{"formula": "Al3 As1 P2", "sg": "P3m1, #156", "case": "under biaxial strain of -0.8% in the (0001) plane", "xc": "GGA-PBEsol", "static dielectric constant": 10.8}
{"formula": "B2 Cu1 Na1 Te4", "sg": "I422, #97", "xc": "GGA-PBEsol", "remark": "doubtful", "DOS within ~0.2 eV of EF [states/eV per atom]": 0.127}
{"formula": "Mg3 O6 Te1", "sg": "R-3, #148", "xc": "GGA-PBEsol", "remark": "doubtful", "orientationally averaged effective hole mass (harmonic average) [mₑ]": 3.574}
{"formula": "lanthanum ruthenium arsenide (LaRu3As2)", "sg": "P6/mmm, #191", "case": "under biaxial strain of +0.8% in the (0001) plane", "xc": "GGA-PBEsol", "volume [Å3/atom]": 17.3}
{"formula": "Al2 Ge1 O4", "sg": "Fd-3m, #227", "xc": "GGA-PBEsol", "remark": "without LO-TO splitting", "highest Γ-point phonon frequency [cm⁻¹]": 705}
{"formula": "ordered AlP0.75Sb0.25", "sg": "Amm2, #38", "xc": "HSE", "calculated minimum direct band gap [eV]": 1.241}
{"formula": "Mo1 Re1 S3 Se1", "sg": "P3m1, #156", "xc": "PBE+D3(BJ)", "E_form [eV atom⁻¹]": -0.64}
{"formula": "O2 Sb1", "sg": "P42/mnm, #136", "xc": "SevenNet-0 (machine-learned potential)", "volume [Å3/atom]": 13.7, "expt.": "O2 Sb1 (Pna21): volume 12.90 Å³/atom (diffraction)"}
{"formula": "mercury gallium sulfide (HgGa2S4)", "sg": "Aem2, #39", "xc": "GGA-PBEsol", "orientationally averaged effective hole mass (harmonic average) [mₑ]": 0.865, "energy relative to the I-4 ordering [meV atom⁻¹]": 23.76}
{"formula": "ScAlN2", "sg": "P4/mmm", "case": "-0.8% biaxial strain in the (110) plane", "xc": "r²SCAN", "lowest ω_opt(Γ) (< 0 if imaginary) [cm⁻¹]": 124.2}
{"formula": "MoPd2NiGe2", "sg": "P-4m2", "case": "-2.4% biaxial strain in the (100) plane", "xc": "GGA-PBEsol", "remark": "doubtful: the cells may differ in a second way, such as a distortion that only some of them made, so their differences needn't come from the stated change", "DOS within ~0.2 eV of EF [states/eV per atom]": 1.014, "E_strain [meV atom⁻¹]": 5.458}
{"formula": "B4 ZnO", "case": "+2.4% [0001] uniaxial strain", "xc": "GGA-PBEsol", "volume [Å3/atom]": 11.9, "expt.": "unstrained ZnO (P63mc): volume 11.80 Å³/atom (diffraction)"}
{"formula": "cobalt carbide (Co2C)", "sg": "Pnnm, #58", "xc": "GGA-PBEsol", "DOS within ~0.2 eV of EF [states/eV per atom]": 0.937}
{"formula": "Ga4AlPAs4", "sg": "Cm", "case": "+0.75% biaxial strain in the (001) plane", "xc": "r²SCAN", "calculated energy gap [eV]": 1.43}
{"formula": "yttrium aluminum nitride (YAlN2)", "sg": "P-4m2, #115", "xc": "GGA-PBEsol", "volume [Å3/atom]": 13.9}
{"formula": "LiCl", "sg": "P63mc", "case": "+0.8% uniaxial strain along [0001]", "xc": "RPBE", "E_strain [meV atom⁻¹]": 0.116, "uniaxial tensile stress (negative in compression) [GPa]": 0.197}
{"formula": "ordered W0.75Mo0.25O3", "sg": "I4mm, #107", "xc": "r²SCAN", "remark": "doubtful", "orientationally averaged effective hole mass (harmonic average) [mₑ]": 1.611}
{"formula": "cadmium zinc aluminum oxide (CdZnAl4O8)", "sg": "F-43m, #216", "xc": "PBE0", "calculated minimum direct band gap [eV]": 5.742}
{"formula": "tantalum tungsten carbide (Ta5WC6)", "sg": "Cmmm, #65", "xc": "MACE-MPA-0 (machine-learned potential)", "E_form [eV atom⁻¹]": -0.51}
{"formula": "ordered InP0.5As0.5", "sg": "P-4m2, #115", "case": "+4.5% [001] uniaxial strain, lateral dimensions fixed", "xc": "GGA-PBEsol", "mean nearest-neighbor separation [Å]": 2.615, "min. As–1NN distance [Å]": 2.661, "maximum first-shell As–neighbour separation r_max [Å]": 2.661}
{"formula": "Ba3Cd2Sb4", "sg": "C2/m", "xc": "WC", "volume [Å3/atom]": 33.9, "expt.": "volume 34.31 Å³/atom (120 K, diffraction)"}
{"formula": "As1 Cd2 I1", "sg": "R3m, #160", "xc": "MS2", "remark": "doubtful: the gap is so narrow that the bands may be crossed or inverted", "calculated minimum direct band gap [eV]": 0.053}
{"formula": "copper nickel lead sulfide (Cu2NiPbS4)", "sg": "I-4, #82", "case": "+0.8% [001] uniaxial strain", "xc": "GGA-PBEsol", "a [Å]": 5.401, "c-axis lattice parameter [Å]": 10.48, "D_calc [g cm⁻³]": 5.660, "mean nearest-neighbor separation [Å]": 2.252, "min. S–1NN distance [Å]": 2.171, "maximum first-shell S–neighbour separation r_max [Å]": 2.266}
{"formula": "barium titanium tin sulfide (BaTi2SnS6)", "sg": "P4/mmm, #123", "case": "under 0.5 GPa pressure", "xc": "GGA-PBEsol", "calculated energy gap [eV]": 0.00}
{"formula": "MoSnS4", "sg": "Cmmm", "xc": "PET-OMat-S (machine-learned potential)", "volume [Å3/atom]": 21.8}
{"formula": "Li2As3", "sg": "C2/m", "xc": "GGA-PBE", "volume [Å3/atom]": 22.7}
{"formula": "lithium gallium hafnium oxide (LiGaHf2O6)", "sg": "Pmm2, #25", "case": "keeping the LiInHf2O6 lattice", "xc": "GGA-PBEsol", "average electron effective mass [mₑ]": 0.62}
{"formula": "willemite-II Si3N4", "sg": "I-43d", "xc": "r²SCAN", "volume [Å3/atom]": 9.6, "expt.": "Si3N4 (P63/m): volume 10.39 Å³/atom (200 K, diffraction)"}
{"formula": "Ca-Cd-Zn compound CaCdZn10", "sg": "P6/mmm, #191", "case": "+2.4% [11-20] uniaxial strain", "xc": "r²SCAN", "c-axis lattice parameter [Å]": 8.427, "D_calc [g cm⁻³]": 6.651, "mean nearest-neighbor separation [Å]": 2.646, "min. Ca–1NN distance [Å]": 3.015, "maximum first-shell Ca–neighbour separation r_max [Å]": 3.442, "average transverse strain [%]": -1.133}
{"formula": "griceite (LiF)", "case": "+1% [001] uniaxial strain", "xc": "GGA-PBE", "static dielectric constant": 10.6, "expt.": "unstrained LiF (Fm-3m): static permittivity 8.9"}
{"formula": "niobium phosphide (NbP)", "sg": "I41md, #109", "case": "under biaxial strain of -1.5% in the (100) plane", "xc": "GGA-PBE", "lowest ω_opt(Γ) (< 0 if imaginary) [cm⁻¹]": 182.1}
{"formula": "Sr-Zr-Pd-Ga compound SrZrPd4Ga4", "sg": "P4mm, #99", "xc": "PET-OMat-S (machine-learned potential)", "volume [Å3/atom]": 19.0}